Calculated properties

According to DFT-HSE06, C14H12CdN4OS2 (#15) has a calculated energy gap of 4.08 eV.
At the DFT-r2SCAN level, GaGe4V20S40 (#82) shows a first-neighbor distance r(Ge–S) of 2.26 Å, a first-neighbor distance r(V–S) of 2.27 Å and a first-neighbor distance r(Ga–S) of 2.31 Å.
At the DFT-r2SCAN level, orthorhombic yttrium ultraphosphate shows a volume per atom of 12.5 Å³ per atom. In experiments on YP5O14 (Pnma), the volume is 12.38 Å³/atom (296 K, diffraction).
According to r²SCAN+U, Rb3NiO3 (#63) has a volume per atom of 21.5 Å³ per atom.